Calculated properties

compound & symmetry & system & experiment & method & result \\
\hline
Si15C16P(110) & I-43m, cubic & - & - & r2SCAN meta-GGA & surface energy σ 2.90 J m-2 \\
Sr5Ca4MgTe10 & R-3m, rhombohedral & gap: HSE06 & - & Meep, on r2SCAN with the gap of HSE06 & two-pitch best-focus delta of the mask 5.8 nm; image contrast of the mask's dense lines 96.3 % \\
orthorhombic indium monosulfide & - & - & volume = 23.29 Å³/atom (diffraction) & r2SCAN+rVV10 & cell volume per atom 23.7 Å³ per atom \\
Pr4TmPb3Ge & Cmc21, orthorhombic & - & - & r2SCAN with the coupling to phonons & electronic specific heat coefficient γ calculated with r2SCAN 13.36 mJ/(mol K²) \\
Bi4Sc2In6Ga4O21 & Cm, monoclinic & - & - & r2SCAN meta-GGA & transparency bandwidth above the lowest plasmon energy 0.16 eV; hyperbolic bandwidth 0.75 eV; chroma C* 21; color coordinate L* 49; a* -21; b* color value (+ yellow, − blue) -3 \\
AgAl4 & R-3m, rhombohedral & - & - & r2SCAN meta-GGA & density ρ 4.43 g/cm3; energy relative to competing phases 10 meV atom⁻¹; atomisation energy per atom 3.45 eV/atom; density of states at the Fermi level 0.31 per eV per atom \\
SrHfAs2 & R-3m & temperature: 300, grain: 50 & - & Boltzmann equation in PET-MAD, on a structure that the potential relaxed and DFT didn't & coherence fraction κ_C/κ_L at 300 K (MLIP, BTE) 1.39 %; four-phonon scattering fraction for heat-carrying phonons at 300 K (BTE, MLIP) 6.8 %; phonon mean free path at 50% cumulative lattice thermal conductivity at 300 K (BTE, machine-learning potential) 23.5 nm; a-axis lattice thermal conductivity at 300 K (BTE, machine-learned potential) 5.01 W/(m·K); phononic thermal conductivity κ_ph parallel to the crystallographic b axis at 300 K from the BTE with a machine learning potential (MLP) 5.01 W/(m·K); κ_L,c(300 K) from MLIP + phonon BTE 4.35 W/(m·K) \\
LaAl3Si4 & P-4m2, tetragonal & - & - & r2SCAN meta-GGA & density ρ 3.62 g/cm3; energy relative to competing phases 280 meV atom⁻¹; atomisation energy per atom 4.18 eV/atom; density of states at the Fermi level 0.41 per eV per atom \\
Ni5O4(O2) & R-3m, rhombohedral & - & - & r2SCAN meta-GGA & density ρ 6.47 g/cm3; energy relative to competing phases 123 meV atom⁻¹; atomisation energy per atom 4.69 eV/atom \\
Mn2ZnAl6Sb6Te3 & P31m, trigonal & - & - & r2SCAN+rVV10 & enthalpy of formation -0.32 eV/atom \\
HgAlAsTe & Pmm2 & - & - & r2SCANh & cell volume per atom 28.5 Å³ per atom \\
K2NiO2 & Immm, orthorhombic & temperature: 300 & - & HSE06 hybrid DFT & highest principal lattice thermal conductivity at 300 K from the Peierls–Boltzmann equation with the HSE06 hybrid functional 17.20 W/(m·K); directionally averaged lattice thermal conductivity κ_L of the isotopically pure crystal at 300 K from the HSE06 phonon BTE 7.71 W/(m·K); HSE06-BTE ratio of four-phonon to total scattering for heat-conducting modes at T = 300 K 19.2 %; HSE06 BTE mean free path Λ_50 at 50% thermal conductivity accumulation at 300 K 7.5 nm; κ_lat (a axis, 300 K, HSE06 BTE) 1.99 W/(m·K); lattice thermal conductivity along the b axis at 300 K from the Boltzmann transport equation with HSE06 3.59 W/(m·K) \\
TaV2O6(PO4) & P4/n, tetragonal & temperature: 300 & - & r2SCAN+U & lattice thermal conductivity along the most conductive direction at 300 K (BTE, r2SCAN+U) 6.11 W/(m·K); average lattice thermal conductivity of the isotopically pure crystal at 300 K (BTE, r2SCAN+U) 4.66 W/(m·K); four-phonon contribution to the total scattering rate of heat-carrying phonons at 300 K (BTE, r2SCAN+U) 11.0 %; r2SCAN+U BTE phonon MFP at 50% thermal conductivity accumulation at 300 K 26.7 nm; κ_L along a at 300 K (BTE, r2SCAN+U) 6.11 W/(m·K); lattice contribution to the thermal conductivity along b at 300 K (Peierls–Boltzmann equation, r2SCAN with a Hubbard U correction) 6.11 W/(m·K) \\
MgWO4 (magnesium tungstate) & C2/m, monoclinic & - & MgWO4 (P2/c): refractive index = 2.2027 (at 633 nm, greatest principal value, prism coupler) & r2SCAN+U, of the electrons alone, at long wavelengths & birefringence Δn 0.304; refractive index 1.953 \\
V3BeN & Cmcm, orthorhombic & spin-orbit: if heavy & - & isotropic Eliashberg theory in r2SCAN & r2SCAN superconducting transition temperature from isotropic Eliashberg theory including any spin-orbit correction 0.5 K \\
Ba5Ca3Hf8O24 & Pmm2, orthorhombic & temperature: 300 & - & Boltzmann equation in PET-MAD, on a structure that the potential relaxed and DFT didn't & coherence fraction κ_C/κ_L at 300 K (MLIP, BTE) 43.25 %; four-phonon scattering fraction for heat-carrying phonons at 300 K (BTE, MLIP) 8.7 %; phonon mean free path at 50% cumulative lattice thermal conductivity at 300 K (BTE, machine-learning potential) 5.5 nm; a-axis lattice thermal conductivity at 300 K (BTE, machine-learned potential) 2.00 W/(m·K); phononic thermal conductivity κ_ph parallel to the crystallographic b axis at 300 K from the BTE with a machine learning potential (MLP) 1.87 W/(m·K); κ_L,c(300 K) from MLIP + phonon BTE 2.10 W/(m·K) \\